Experiment gives CrSi2 (P6222) a volume of 12.02 Å³/atom (diffraction). Calculations on C40 chromium disilicide (P6222) with rev-vdW-DF2 yield an average volume per atom of 11.8 Å³/atom.
In experiments on PbSe (Fm-3m), the shear modulus is 26.2 GPa (isotropic average of measured elastic constants), the Young's modulus is 64.8 GPa, the Poisson's ratio is 0.291 (isotropic average of measured elastic constants), the C11 is 123.7 GPa (300 K) and the C12 is 19 GPa (cubic). Calculations on rock-salt lead selenide with MS2 yield an effective isotropic shear modulus μ of 29.8 GPa, a polycrystalline Young's modulus E of 75.5 GPa, a polycrystalline Poisson's ratio ν of 0.266, an elastic stiffness constant C11 of 137 GPa, an elastic stiffness constant C12 of 12.0 GPa and an elastic stiffness constant C13 of 12.0 GPa.
Calculations on Tl2CeP2S7 (P21/c) with revPBE+D3 (remark: D3 may have made this false; it relaxed far from the starting structure) yield a spin moment at the Ce site of 0.96 Bohr magnetons.
In experiments on ZnS (P63mc), the band gap is 3.91 eV (2H, 2 K, gap at Gamma). Calculations on wurtzite ZnS (P63mc) (on the r2SCAN structure) with r2SCAN with independent particles and HSE06's gap, where absorption reaches 1 per μm yield a calculated optical gap of 3.49 eV.
With G0W0 from HSE06 with spin-orbit coupling, we obtain for Mn3O4 (manganese(II,III) oxide) (I41/amd) (at the r2SCAN+U geometry) a calculated band gap of 3.36 eV.
With PBE0, we obtain for K2Si4O9 (potassium tetrasilicate) (P63/m) a calculated band gap of 7.35 eV.
Calculations on CeNiC2 (Amm2) with PBE yield a formation energy from the elements of -0.23 eV per atom.
With revPBE, we obtain for cotunnite-type thorium disulfide a calculated lowest direct bandgap of 1.20 eV.
Calculations on CaZnOS (calcium zinc oxysulfide) (P63mc) with HSE06 yield a formation energy from the elements of -1.98 eV per atom.
With BEEF-vdW, we obtain for chalcopyrite manganese germanium diphosphide a spin moment at the Mn site of 3.71 Bohr magnetons.
Experiment gives Ti4O7 (P-1) a formation enthalpy of -3389.6 kJ/mol, or -3.1937 eV/atom (298 K). Calculations on Magnéli phase tetratitanium heptoxide with PBE+D3 yield a formation energy from the elements of -3.00 eV per atom.
When YMg (Pm-3m) is measured, the volume is 27.37 Å³/atom (diffraction). Calculations on B2 YMg (Pm-3m) with vdW-DF3-opt2 yield an average volume per atom of 26.8 Å³/atom.
Experimentally, BaSe (Fm-3m) has a zone-centre TO phonon of 100 cm⁻¹. With PET-OMAD, harmonic, on a structure that the potential relaxed and DFT didn't, we obtain for rock-salt barium selenide a Γ-point TO mode frequency of 106 cm-1.
Calculations on 2H-tin disulfide (P-3m1) with LAK yield an average volume per atom of 24.5 Å³/atom.
With HISS, we obtain for Ga2SnGeS6 (Fdd2) (based on the r²SCAN-rVV10 crystal structure) a calculated lowest direct bandgap of 2.60 eV.
When UO2 (Fm-3m) is measured, the band gap is 2.1 eV (fluorite (cubic), single crystal, spectroscopic ellipsometry). Calculations on UO2 (uranium dioxide) (Fm-3m) with HSE06+D3 yield a calculated lowest direct bandgap of 2.39 eV.
Calculations on B2 LuIr (Pm-3m) with B3LYP yield a spin moment at the Ir site of 0.20 Bohr magnetons.
With r2SCAN+D3, we obtain for FeGe(OH)6 (P1) (remark: D3 may have made this false) a spin moment at the Fe site of 3.47 Bohr magnetons.
When Li2In2GeS6 (Cc) is measured, the volume is 22.29 Å³/atom (296 K, diffraction). Calculations on Li2In2GeS6 (Cc) with PBE yield an average volume per atom of 23.6 Å³/atom.
As measured, PrPt (Cmcm) has a formation enthalpy of -206.9 kJ/mol (298 K, high temperature calorimetry). With rVV10, we obtain for PrPt (Pnma) a formation energy from the elements of -1.14 eV per atom.
Calculations on Fe2Ge3 (P-4c2) with revTPSS yield a spin moment at the Fe site of 0.44 Bohr magnetons.
In the lab, Cs3Sb2Br9 (P-3m1) shows a volume of 37.80 Å³/atom (diffraction). With r2SCAN+rVV10, we obtain for Cs3Sb2Br9 (P-3m1) an average volume per atom of 36.6 Å³/atom.
With PBE+U, we obtain for alpha-manganese molybdate a calculated band gap of 3.01 eV.
Calculations on InI (Cmcm) with HSEsol (remark: of the electrons alone, at long wavelengths) yield a n of 3.03 and a n_max − n_min of 0.277.
Calculations on cubic spinel cadmium chromite with revPBE+D3 (remark: in its own antiferromagnetic order) yield a total magnetic moment per atom of 0.00 μB per atom.
In the lab, Ti5Si3 (P63/mcm) shows a bulk modulus of 140 GPa (single crystal, Hill average of elastic constants measured by resonance). With r2SCANh, we obtain for Ti5Si3 (pentatitanium trisilicide) (P63/mcm) a bulk elastic modulus of 155 GPa.
As measured, PbWO4 (I41/a) has a band gap of 3.9 eV (scheelite). With evGW0, we obtain for scheelite-type lead tungstate (I41/a) (r2SCAN-optimized structure) a calculated lowest direct bandgap of 5.42 eV.
As measured, KYbSiS4 (P21) has a volume of 24.10 Å³/atom (298 K, diffraction). With MS2, we obtain for KYbSiS4 (P21) an average volume per atom of 24.6 Å³/atom.
With optB86b-vdW, we obtain for defect chalcopyrite mercury thiogallate (I-4) a formation energy from the elements of -0.57 eV per atom.
In experiments on SeO2 (P42/mbc), the formation enthalpy is -225 kJ/mol, or -0.777 eV/atom (298 K). Calculations on downeyite (selenium dioxide) with HSEsol yield a formation energy from the elements of -0.69 eV per atom.
With HSEsol, we obtain for Na2CdGe2Se6 (Cc) a calculated lowest direct bandgap of 2.44 eV.
With r2SCAN, we obtain for Ta2NiS5 (Cmcm) an average volume per atom of 20.7 Å³/atom.